[PET-OMat-S (machine-learned potential)] L10 IrV: V/N = 14 Å^3/atom [measured: volume = 14.00 Å³/atom (diffraction)]
[DFT-r2SCAN] (10-10) hexagonal GaHf2Mn3 surface in P6_3/mmc, 8.5 Å film: workfunction = 4.2 eV
[r2SCAN+rVV10] (010) orthorhombic Al2Ge2Sr3 surface in Immm, 12.0 Å film: workfunction = 3.5 eV
[r2SCAN+rVV10] monoclinic O9Pb2SrTi3 in Pm, neutral O vacancy defect (VO) (site 6 of 9), 30-atom cell, from the pure elements: E_form = 5.5 eV
[mBEEF] (110) tetragonal SnTaTi2 surface in P4/mmm, 4.8 Å film: workfunction = 4.7 eV
[DFT-r2SCAN] (11-20) rhombohedral AsBi2S surface in R-3m, 4.0 Å film: surface energy per unit area = 0.2 J/m²
[PET-MAD-S 1.6 (machine-learned potential)] monoclinic ordered GaP0.125As0.5Sb0.375 in Cm, neutral Sb-on-As antisite (SbAs) (site 2 of 4), 32-atom cell, from the pure elements: E_form = 0.5 eV
[DFT-r2SCAN] SrCuInSe3 in P21/m, (001) surface, 17.0 Å film: calculated bandgap = 0.4 eV